DFT results

In experiments on MnGeO3 (Pbca), the volume is 12.20 Å³/atom (diffraction). Calculations on MnGeO3 (space group P63/mmc) with r2SCAN yield a volume of 11.0 Å³ per atom.

Calculations on CaHfGe2 (space group Pmmn) with r2SCAN yield a net moment of 0.00 μB per atom.

With r2SCAN+rVV10, we obtain for GaSnO2 (space group P-3) a net moment of 0.00 μB per atom.

Calculations on ArSe2 (space group P2) with r2SCAN+rVV10 yield a volume of 34.6 Å³ per atom.

Calculations on Mn5S8 (space group C2/m) with r2SCAN+rVV10 yield an energy of formation of -0.88 eV per atom.

Calculations on ScTiCo2Be18Si4 (space group I4/mcm) with PBEsol yield a bulk modulus of 135 GPa.

Calculations on MgFe8Ga2TiO16 (space group I-42d) with r2SCAN+U yield a net moment of 0.00 μB per atom.

With r2SCAN, we obtain for Zn4SiN4 (space group P2_1/m) a density of 5.54 g/cm³, an energy above competing phases of 26 meV/atom and a cohesive energy of 3.72 eV/atom.

With r2SCAN+rVV10, we obtain for MoSe3 (space group P2) a density of 5.75 g/cm³, an energy above competing phases of 22 meV/atom and a cohesive energy of 4.07 eV/atom.

With r2SCAN+U, we obtain for Ba3Ni2O5 (space group Cmce) a largest atomic moment of 1.59 μB, a magnetisation of 0.00 T and a lead of parallel spins over the best other order of -108 meV per magnetic atom.

Calculations on Nb2Cr2Mn2Ga3C3 (space group C2/c) with r2SCAN yield a theoretical band gap of 0.00 eV.

With r2SCAN, we obtain for sodium tetrahydridogallate(112) surface (space group I4_1/a) a surface energy of 0.15 J/m².